RPBE gives La4FeSb2Se10 (space group Pbcm) a calculated band-gap energy of 0.1 eV.
HSE06 predicts that Cs2MgGe3Se8 (space group P212121) has a calculated band-gap energy of 2.6 eV. Experimentally, it has a band gap of 2.04 eV (orthorhombic).
r2SCAN0 gives K2CuNbS4 (space group Fddd) a calculated band-gap energy of 4.0 eV.
TASK gives wurtzite BeO (space group P63mc) (on the r2SCAN structure) a calculated band-gap energy of 9.9 eV. Experiment gives it a band gap of 10.6 eV (wurtzite).
r2SCAN+rVV10 gives NiSO4 (nickelous sulfate) (space group Cmcm) a calculated band-gap energy of 2.7 eV.
CAM-B3LYP predicts that chalcopyrite copper aluminium ditelluride (geometry: r2SCAN-rVV10) has a calculated band-gap energy of 4.8 eV. Measurements on CuAlTe2 (I-42d) find a band gap of 2.06 eV.
HISS gives Pb3(B3O7)(NO3) (space group Pnma) (based on the r2SCAN crystal structure) a calculated band-gap energy of 5.0 eV.
revPBE+D3 gives BaFeF4 (space group Cmc21) a calculated band-gap energy of 0.6 eV.
G0W0@r2SCAN gives Cd4P2I3 (space group Pbca) (on the r2SCAN+rVV10 structure) a calculated band-gap energy of 2.5 eV.
CAM-B3LYP gives sperrylite (platinum diarsenide) (based on the r2SCAN crystal structure) a calculated band-gap energy of 2.6 eV. In the lab, PtAs2 (Pa-3) shows a band gap of 0.55 eV.
r²SCAN predicts that Ca4GdO(BO3)3 (calcium gadolinium oxoborate) (space group Cm) has a calculated band-gap energy of 4.7 eV.
optB88-vdW gives monoclinic copper monoxide (space group C2/c) a calculated band-gap energy of 0.0 eV.
r²SCAN predicts that Ba2HgS5 (space group Pnma) has a calculated band-gap energy of 1.9 eV.
r2SCAN+D4 gives CaC2 (calcium dicarbide) (space group I4/mmm) a calculated band-gap energy of 1.6 eV.
LC-ωPBE gives scheelite-type barium molybdate(VI) (based on the r2SCAN crystal structure) a calculated band-gap energy of 11.2 eV. In the lab, it shows an optical gap of 4.5 eV (scheelite, powder, ball-milled 5 h at 500 rpm, crystallite size 24 nm, UV-Vis absorption).
RPBE gives caesium silver indium chloride double perovskite (space group Fm-3m) a calculated band-gap energy of 1.4 eV.